Zn2WMoN4 (space group P-6m2) was studied in r²SCAN, where its heat of formation equals -0.41 eV atom⁻¹. Within PET-MAD-S 1.6 (machine-learned potential), AgBC₄P₃N (space group R3m) is found to have a heat of formation of 0.77 eV atom⁻¹. TiSb (space group P2₁3) was studied in LDA (remark: doubtful: it includes the strain energy of another functional's geometry), where its heat of formation equals -0.56 eV atom⁻¹. Experimentally, TiSb (P63/mmc) has a formation enthalpy of -127 kJ/mol (give or take 0.025, at 298 K, by direct synthesis calorimetry). SnPt3S4Se4 (space group P-3m1) was studied in HSE06+D3(BJ) (remark: doubtful: it includes the strain energy of another functional's geometry), where its heat of formation equals -0.45 eV atom⁻¹. Within GGA-PBEsol, CoAg (space group P3m1) is found to have a heat of formation of 0.27 eV atom⁻¹. Within GGA-PBEsol, CuHg₂GaS₄ (space group I4̄2m) is found to have a heat of formation of -0.38 eV atom⁻¹. NbV4Fe5 (space group P4/mmm) was studied in MS1 (remark: doubtful: it includes the strain energy of another functional's geometry), where its heat of formation equals -0.15 eV atom⁻¹. HfSe₂ (space group R3̄m) was studied in PET-OMAD-S+D3(BJ) (machine-learned potential), where its heat of formation equals -1.28 eV atom⁻¹. Within SCAN+rVV10, Rb₂TiBr₄I₂ (space group C2/m) (remark: doubtful: it includes the strain energy of another functional's geometry) is found to have a heat of formation of -1.73 eV atom⁻¹. YNiGeSi (space group Cmcm) was studied in r²SCAN, where its heat of formation equals -0.86 eV atom⁻¹. Within GGA-PBEsol, Ag₅SF₄ (space group I4/m) is found to have a heat of formation of -0.76 eV atom⁻¹. SrCa₃Zr₄N₈ (space group C2/m) was studied in LDA (remark: doubtful: it includes the strain energy of another functional's geometry), where its heat of formation equals -1.94 eV atom⁻¹.